Simulation summary

trigonal Ge3Si (space group #156), Al substitutional on Ge (Al_Ge) (site 5 of 9), 1 in 27
functional: RPBE
remark: doubtful: it includes the strain energy of another functional's geometry
energy of substitution: 0.3 eV

orthorhombic zirconium titanium nitride ZrTi2N3 (space group #71)
functional: PBE
a-axis lattice constant: 3.093 Å
cell parameter along the b axis: 4.390 Å
cell parameter along the c axis: 9.288 Å
crystal density: 6.030 g/cc
mean nearest-neighbor separation: 2.140 Å
separation of the closest pair of atoms: 2.113 Å

trigonal GaAlB2N4 (space group #156)
functional: PBE
remark: without LO-TO splitting
highest-frequency Γ mode without LO–TO splitting: 1167 1/cm

orthorhombic titanium vanadium niobium oxide TiVNb2O8 (space group #71)
functional: PBEsol
volume: 11 A^3/atom

monoclinic hafnium zirconium sulfide HfZrS4 (space group #11)
functional: PBE
calculated maximum gap around the Fermi energy: 0.917 eV
calculated ε(lowest unoccupied) − ε(highest occupied): 0.917 eV

rhombohedral PbSnSeTe (space group #160), (11-20) facet, 6.7 Å film
functional: PBEsol
electron affinity χ: 4.1 eV

TaNbAsP (space group Pc), (010) surface, 9.6 Å film
functional: r²SCAN
mean nearest-neighbor separation: 2.508 Å
height difference between the highest and lowest nuclei in the film: 8.803 Å
separation of the closest pair of atoms: 2.392 Å

rhombohedral indium aluminum arsenide In3Al2As5 (space group #160), (11-20) facet, 6.3 Å film
functional: HSE03
electron affinity χ: 4.5 eV

orthorhombic silver copper sulfide (space group #63), (010) facet, 3.4 Å film
functional: PBE
mean nearest-neighbor separation: 2.234 Å
height difference between the highest and lowest nuclei in the film: 2.442 Å
separation of the closest pair of atoms: 2.130 Å

orthorhombic tungsten phosphide, (100) facet, 8.6 Å film
functional: PBE
mean nearest-neighbor separation: 2.451 Å
height difference between the highest and lowest nuclei in the film: 7.494 Å
separation of the closest pair of atoms: 2.420 Å

antifluorite Mg2Ge (space group Fm-3m), (311) surface, 13.4 Å film
functional: r²SCAN
WF: 3.9 eV

monoclinic TaVSb2O10 (space group #8)
functional: LDA+U
remark: doubtful
electron effective mass m*: 0.61 mₑ

HfGa2-type TiAl2, (001) facet, 18.1 Å film
functional: PBE
remark: doubtful: it includes the strain energy of another functional's geometry
surface energy γ: 1.7 J m-2

Zn2CdSb2P4 (space group P-42m)
functional: SevenNet-0 (machine-learned potential)
volume: 24 A^3/atom

triclinic BiSbSeTe2 (space group #2), neutral Se-on-Bi antisite defect (Se_Bi), 30-atom cell, from the pure elements
functional: r2SCAN+D4
remark: doubtful: it includes the strain energy of another functional's geometry
E_f: 1.6 eV

In2AlGaP4 (space group Pm)
functional: PBE0@PBE
calculated band gap: 2.7 eV
experiment: Al0.25Ga0.25In0.5P (alloy, F-43m): band gap = 2.25 eV (disordered alloy, at direct-indirect crossover composition)

Hf-Zr-Zn compound HfZrZn, (110) surface slab, about 9 Å thick, with Ag for the outermost Zn
functional: PBEsol
mean nearest-neighbor separation: 2.836 Å
thickness t measured between outermost atomic centres: 6.855 Å
shortest interatomic distance between a substituted site and the remainder of the film: 2.811 Å

NbSSe (space group R3m), sheet, 2 layers
functional: PBE
density of electronic states g(E) within roughly 0.2 eV on either side of the Fermi level: 0.893 states/eV per atom

orthorhombic Ti-Cu compound TiCu2 (space group #63)
functional: WC
density of electronic states g(E) within roughly 0.2 eV on either side of the Fermi level: 0.570 states/eV per atom

NiIn2 (space group I4/mcm)
functional: PET-OMat-S (machine-learned potential)
remark: without LO-TO splitting
highest-frequency Γ mode without LO–TO splitting: 193 1/cm

AlSb (space group P3m1), neutral Sb vacancy, under +1% of biaxial strain in the (0001) plane, 36-atom cell
functional: PBE+D3
remark: doubtful
calculated maximum gap around the Fermi energy: 0.412 eV
experiment: undoped AlSb (F-43m): band gap = 1.62 eV (300 K)

tetragonal lanthanum palladium antimonide LaPd2Sb2 (space group #129), Pb substitutional on Sb (Pb_Sb) (5-fold site), 25% Pb
functional: PBEsol
density of electronic states g(E) within roughly 0.4 eV on either side of the Fermi level: 0.456 states/eV per atom

orthorhombic titanium tantalum germanide TiTaGe2 (space group #38), (010) facet, 9.1 Å film
functional: PBE
density of electronic states g(E) within roughly 0.2 eV on either side of the Fermi level: 0.825 states/eV per atom

tetragonal HfSnSi2O8 (space group #119)
functional: SevenNet-0 (machine-learned potential)
volume: 11 A^3/atom

tetragonal Ir-Ga compound IrGa3 (space group #136)
functional: PBEsol
volume: 17 A^3/atom

Mg4SnSiO8 (space group P2/m), neutral Si-on-Mg antisite (6-fold site), 28-atom cell, from the pure elements
functional: PET-OMat-S (machine-learned potential)
E_f: 4.9 eV

hexagonal diamond silicon, (11-20) facet, 11.5 Å film, hydrogen-capped
functional: r²SCAN
electron affinity χ: 3.4 eV

orthorhombic tantalum molybdenum rhenium sulfide TaMo2ReS8 (space group #25), neutral native Re interstitial (Re_i), 24-atom cell, from the pure elements
functional: LDA
remark: doubtful: it includes the strain energy of another functional's geometry
E_f: 3.8 eV

orthorhombic Ru-Ir-Ni-Cu compound RuIrNiCu (space group #25)
functional: PBE
a-axis lattice constant: 2.686 Å
cell parameter along the b axis: 3.716 Å
cell parameter along the c axis: 5.182 Å
crystal density: 13.34 g/cc
mean nearest-neighbor separation: 2.569 Å
separation of the closest pair of atoms: 2.563 Å

rhombohedral LiSr3SbO6 (space group #167), neutral Sr vacancy (V_Sr), 44-atom cell, from the pure elements
functional: PET-OMat-S (machine-learned potential)
E_f: 7.8 eV

monoclinic ruthenium nickel silicide RuNiSi2 (space group #4)
functional: PBEsol
min. optical phonon freq. at Γ (imag. as negative): 145.1 1/cm

trigonal GeBi4Te7 (space group #164), neutral Te vacancy (V_Te) (site 1 of 4), 36-atom cell
functional: r2SCAN+rVV10
calculated maximum gap around the Fermi energy: 0.523 eV
calculated ε(lowest unoccupied) − ε(highest occupied): 0.523 eV
experiment: undoped GeBi4Te7 (P-3m1): band gap = 0.22 eV (0 K, intrinsic conductivity against temperature)